[PBE] rhombohedral KRbSn2O3 (R-3m, no. 166): unit-cell parameter a = 6.166 Å, lattice parameter c = 15.12 Å, volumetric mass density = 4.104 g/cc, avg. NN distance r_NN = 2.362 Å
[PET-OMat-S (machine-learned potential)] In2GaSb3 (I-4m2), +2% biaxial strain in the (001) plane: energy difference ΔE with respect to the unstrained lattice = 4.227 meV/atom, mean in-plane stress σ_∥ (positive = tensile) = 1.007 GPa
[PBE+D3(BJ)] trigonal TiVS4 (P-3m1, no. 164), -2.4% (0001) biaxial strain: unit-cell parameter a = 3.181 Å, lattice parameter c = 11.23 Å, volumetric mass density = 3.832 g/cc, avg. NN distance r_NN = 2.358 Å, minimum distance from Ti to its nearest neighbors = 2.374 Å, maximum first-shell Ti–neighbour separation r_max = 2.374 Å
[PBE] orthorhombic Pt3Cu (Pmmm, no. 47), +2.4% [001] uniaxial strain (remark: doubtful): uniaxial stress σ (positive in tension) = 3.294 GPa
[r²SCAN] rhombohedral ordered AlAs0.5Sb0.5 (R3m, no. 160), +1% [11-20] uniaxial strain: average strain perpendicular to the loading direction = -0.239 %
[LDA] tetragonal RbLi2PbSe4 (I4mm, no. 107): volumetric mass density = 5.639 g/cc, avg. NN distance r_NN = 2.741 Å, unit-cell parameter a = 3.991 Å, lattice parameter c = 23.01 Å, average Pb-site bond length (12 nearest neighbors) = 3.273 Å
[PET-OMat-S (machine-learned potential)] hexagonal Nb2MnCo3 (P63/mmc, no. 194): elastic modulus C44 = 85.20 GPa, Hill-averaged Poisson ratio = 0.282, longitudinal wave speed c_L in a polycrystal = 6.048 km/s, polycrystalline shear wave velocity = 3.331 km/s, Debye temperature from elastic constants = 471.7 K
[PBEsol] monoclinic InAl3AsBi3 (Cm, no. 8), +1.2% (001) biaxial strain: energy difference ΔE with respect to the unstrained lattice = 1.941 meV/atom, mean in-plane stress σ_∥ (positive = tensile) = 0.816 GPa
[PBE] tetragonal NbTiO4 (I-4m2, no. 119): formation energy per atom = -2.8 eV per atom
[revPBE] GeO, sheet: CBM depth below vacuum = 2.7 eV
[HSE06@PBE] tetragonal ordered HfGe0.5Si0.5O4 (I-4m2, no. 119), under +1.5% shear between [110] and [001]: computed band gap = 6.8 eV
[PBEsol] tetragonal La4Ni3O10, uniaxial [001] strain of +1.5%, laterally clamped: density of states within about 0.4 eV of the Fermi energy = 0.240 states/eV per atom, spin polarisation near the Fermi level = -4.65 %, energy difference ΔE with respect to the unstrained lattice = 2.214 meV/atom, uniaxial stress σ (positive in tension) = 4.059 GPa
[MACE-MPA-0 (machine-learned potential)] orthorhombic ordered Ca0.5Sr0.5TiO3 (Pmm2, no. 25), +1.5% [100] uniaxial strain: volume = 12 Å³/atom
[PBEsol] orthorhombic GdGa (Cmcm, no. 63), +1% (001) biaxial strain: magnetic moment = 3.7 Bohr magnetons per atom
[PBEsol] rutile VO2 (P42/mnm, no. 136): density of states within about 0.2 eV of the Fermi energy = 0.851 states/eV per atom
[WC] hexagonal V3Pb (P63/mmc, no. 194): density of states within about 0.2 eV of the Fermi energy = 1.369 states/eV per atom
[SevenNet-0 (machine-learned potential)] Ta3W4Ag (Pm): volume = 17 Å³/atom
[PET-OMat-S (machine-learned potential)] cubic B4PN3 (P-43m, no. 215): compression modulus = 281 GPa
[PBE+D3(BJ)] ZnO (F-43m): volume = 12 Å³/atom; vs measured: ZnO (P63mc): volume = 11.90 Å³/atom (293 K, diffraction)
[PBE] rhombohedral ordered Al0.5In0.5GaO3 (R3, no. 146), using the ScInGa2O6 cell parameters: computed band gap = 2.1 eV
[PBEsol] monoclinic Li3Al2Bi2 (C2/m, no. 12), +1% (010) biaxial strain: maximum first-shell Bi–neighbour separation r_max = 2.998 Å, lattice strain perpendicular to the (010) planes = -0.454 %
[PBEsol] cubic K2PbCuBr6 (Fm-3m, no. 225): formation energy per atom = -1.1 eV per atom
[PBEsol] trigonal Ga3As2Sb (P3m1, no. 156), using the In3As2Sb cell parameters: G_Hill = 25.17 GPa, E_Hill = 52.11 GPa, elastic modulus C11 = 52.97 GPa, elastic modulus C12 = 3.56 GPa, elastic modulus C13 = -0.49 GPa, elastic modulus C33 = 56.94 GPa
[AM05] orthorhombic FeNiB2 (Amm2, no. 38): density of states within about 0.2 eV of the Fermi energy = 0.488 states/eV per atom, ⟨v_F⟩ = 2.751 10⁵ m/s, spin polarisation near the Fermi level = 1.84 %, maximum local spin moment = 0.830 μ_B